Compound, Symmetry, Method, Magnetic moment [μB/atom], measured
MnCoB2, P21/m, PBE, 0.47, "Co0.5Mn0.5B (alloy, Pnma): saturation moment per atom 0.4245 μB (VSM)"